Computed values

HSE06 predicts that NaCl-type erbium bismuthide (remark: 4f levels left out) has a calculated E$_g$ of 0.00 eV.
r2SCAN predicts that Rb$_3$NiO$_4$ (I-42m) has a magnetization M of 0.12 Bohr magnetons per atom.
HSE06 predicts that Cs$_2$KBi (F-43m) has a calculated E$_g$ of 0.86 eV.
r2SCAN predicts that BaGe2S5 (Fd-3m) has a clamped-ion permittivity ε$_∞$ computed with the r2SCAN functional of 4.62.
PBEsol+DMFT at 600 K with a fixed double counting gives ScNi$_4$As$_2$ (P4$_2$/mnm) (double counting: fixed, kelvin: 600) a relative DMFT spectral weight of the magnetic ions at the poorer gap edge (taken as 0 for no gap or a gap set by a wide band) of 0.0 %.
r²SCAN+U predicts that NiMn(TeO3)2 (P21/c) has an atomic volume of 12.5 Å^3/atom.
r²SCAN+rVV10 gives LuAcCl$_6$ (C2) a heat of formation of -2.68 eV per atom.
r2SCAN gives Li2NiSn2 (I41/amd) an atomic volume of 18.0 Å^3/atom.
r²SCAN+rVV10 predicts that Ni$_4$PtO$_6$ (P2/m) has a calculated smallest valence-to-conduction band separation at the same k-point of 0.53 eV.
HSE06 predicts that LiGaSi$_2$N$_4$ (Pmn2$_1$) has a magnetization M of 0.00 Bohr magnetons per atom.
r2SCAN predicts that CuFeS2 (F-43m) has a magnetization M of 0.00 Bohr magnetons per atom.
r²SCAN+rVV10 gives CsAgBr3 (I4/mmm) a magnetization M of 0.00 Bohr magnetons per atom.
r2SCAN predicts that TlBaLaCuO$_5$ (P4/nmm) has a heat of formation of -2.08 eV per atom.
r²SCAN+U predicts that Ni$_2$CrO$_5$ (I4$_1$/amd) has a largest site-resolved magnetic moment of 1.62 μ_B, a saturation magnetization of 0.00 T and a lowest energy among non-FM spin configurations, referenced to FM of -38 meV per magnetic atom.
the learned potential PET-MAD (on structures that it relaxed and DFT didn't) gives LuYF$_6$ (P2$_1$/m) (ion: F, by: vacancy) a F vacancy migration barrier from a machine-learned potential of 0.16 eV and an activation energy for fluorine migration in all three dimensions by the vacancy mechanism, from a machine-learned interatomic potential of 0.36 eV.
r2SCAN predicts that Cs$_2$HgO$_2$ (I4/mmm) has an atomic volume of 28.4 Å^3/atom. In experiments on it, the volume is 27.46 Å³/atom (diffraction).
HSE06 gives SnBr$_2$F$_2$ (I4/mmm) a calculated E$_g$ of 2.79 eV.
HSE06 gives Cr2V3Se6 (R3) a calculated smallest valence-to-conduction band separation at the same k-point of 0.64 eV.
PBE predicts that HfSiS (P4/nmm) has a modulus of elasticity in shear of 92 GPa and a Young's modulus of elasticity of 223 GPa.
PBEsol gives NaBaFe2O6 (P4/mmm) (compare: mixture) a band gap calculated with the PBEsol functional of 0.00 eV.
PBE+U linear response predicts that RbCoF$_3$ (rubidium cobalt fluoride) (Pm-3m) (transition: Néel) has a linear-response Curie–Weiss temperature Θ$_{CW}$ of -162 K, a magnon bandwidth from linear-response theory of 28 meV and a spin-wave velocity (linear response) of 10.0 km/s. In the lab, it shows a Curie-Weiss temperature of -180 K.
r2SCAN predicts that Ra$_2$MgMoO$_6$ (Fm-3m) has an oxidation potential vs. Mg metal of 2.87 V, a cathodic limit vs. Mg of 1.00 V, a Mg capacity of the first oxidation step of 40 mAh/g, a first-step Mg uptake capacity of 241 mAh/g and an electrochemical window width versus magnesium of 1.87 V.
r²SCAN+rVV10 predicts that AgBI4 (I222) has a heat of formation of -0.09 eV per atom.
r2SCAN gives Ta$_2$RuB$_2$ (P4/mbm) an atomic volume of 11.8 Å^3/atom.